First-principles data

| compound | space group | case | method | remark | V/N [A^3/atom] | experimental value |
|---|---|---|---|---|---|---|
| SiO2 | I41/amd | - | BLYP+D3(BJ) | - | 8.8 | SiO2 (P3221): volume 13.03 Å³/atom (diffraction) |
| rhombohedral ordered Al$_{0.2}$Ga$_{0.8}$As | R3m, No. 160 | - | PBE | - | 23.7 | - |
| orthorhombic Al$_2$Ti | Cmmm, No. 65 | - | LDA | - | 15.2 | volume 16.09 Å³/atom (diffraction) |
| tetragonal PbTiBa$_2$O$_6$ | P4/mmm, No. 123 | at p = 5 GPa | MACE-MPA-0 (machine-learned potential) | - | 14.2 | - |
| cinnabar mercury(II) telluride | - | at p = 0.5 GPa | PBEsol | - | 29.5 | HgTe (F-43m) at ambient pressure: volume 33.50 Å³/atom (diffraction) |
| fluorite-type tin(IV) oxide | - | - | LAK | - | 11.1 | SnO2 (P42/mnm): volume 11.91 Å³/atom (diffraction) |
| γ-TiAl | P4/mmm | -2.4% biaxial strain in the (100) plane | PBEsol | - | 15.3 | - |
| rhombohedral ordered Ge$_{0.5}$Si$_{0.5}$N | R3m, No. 160 | biaxially strained by +2% in the (0001) plane | PBE+D3(BJ) | - | 13.7 | - |
| orthorhombic In$_4$N$_3$Sb | Pmm2, No. 25 | - | SevenNet-0 (machine-learned potential) | - | 19.8 | - |
| trigonal AlScLaN$_3$ | P3m1, No. 156 | - | r²SCAN | - | 12.4 | - |
| orthorhombic Cs$_2$Te (dicesium telluride) | Fdd2, No. 43 | - | PBEsol | - | 53.3 | - |
| CaPb2 | P63/mmc | - | MACE-MPA-0 (machine-learned potential) | doubtful | 32.0 | - |
| 3R-MoSSe | R3m, No. 160 | biaxially strained by +2% in the (0001) plane | PBE+D3(BJ) | - | 18.9 | - |
| hexagonal Li$_6$CS | P$\bar{6}$m2, No. 187 | - | r²SCAN | - | 12.0 | - |
| cubic AlAs (aluminium arsenide) | Pa$\bar{3}$, No. 205 | - | PBEsol | - | 20.9 | AlAs (F-43m): volume 22.67 Å³/atom (diffraction) |
| Al3NAs2 | I-4m2 | - | PBE+D3(BJ) | - | 17.7 | - |
| monoclinic In$_6$PAs$_4$Sb | Pm, No. 6 | biaxially strained by -2% in the (001) plane | PET-OMAD-S+D3(BJ) (machine-learned potential) | - | 27.1 | - |
| hexagonal PtHfGe | P$\bar{6}$2m, No. 189 | at p = 2 GPa | LAK | - | 17.2 | - |
| hexagonal zinc monoselenide | - | - | RPBE | - | 24.4 | volume 22.39 Å³/atom (diffraction) |
| orthorhombic LaGaO$_3$ (lanthanum gallium oxide) | Imma, No. 74 | - | MACE-MPA-0 (machine-learned potential) | - | 12.1 | LaGaO3 (Pnma): volume 11.74 Å³/atom (diffraction) |
| rhombohedral SnPbLa$_2$O$_6$ | R$\bar{3}$, No. 148 | biaxially strained by -1% in the (0001) plane | PBEsol | - | 15.7 | - |
| tetragonal Ga$_9$Cr$_5$Y$_2$ | I4/mmm, No. 139 | - | PBE | - | 16.3 | - |
| delta-gallium sesquioxide | - | at p = 10 GPa | PET-OMAD-S (machine-learned potential) | - | 9.6 | Ga2O3 (C2/m) at ambient pressure: volume 10.44 Å³/atom (273 K, diffraction) |
| rhombohedral TiMo$_3$N$_4$ | R$\bar{3}$m, No. 166 | - | LDA | - | 9.6 | - |
| monoclinic Ni$_2$PdPtSi$_4$ | Pm, No. 6 | - | PBEsol | - | 13.3 | - |
| rock-salt GaN | Fm-3m | - | PBE | - | 9.7 | GaN (P63mc): volume 11.52 Å³/atom (diffraction) |
| monoclinic Ni$_4$YLuSi$_4$ | C2/m, No. 12 | biaxially strained by -1.5% in the (001) plane | PBE | - | 14.6 | - |
| hexagonal VNbTaN$_3$ | P$\bar{6}$m2, No. 187 | P$\bar{6}$m2-ordered, unlike-pair fraction 14% | PBE | - | 10.2 | - |
| orthorhombic InB$_3$N$_4$ | Imm2, No. 44 | - | PET-MAD-S 1.6+D3(BJ) (machine-learned potential) | - | 11.7 | - |
| trigonal ordered Ga$_{0.5}$Al$_{0.5}$As | P3m1, No. 156 | - | GFN1-xTB (tight binding) | - | 22.8 | - |
| trigonal Zn$_2$PCl | P3m1, No. 156 | biaxially strained by +2% in the (0001) plane | PBE+D3(BJ) | - | 22.8 | - |
| Cd2SbBr | P3m1 | at 4 GPa | PBE+D3(BJ) | - | 27.3 | - |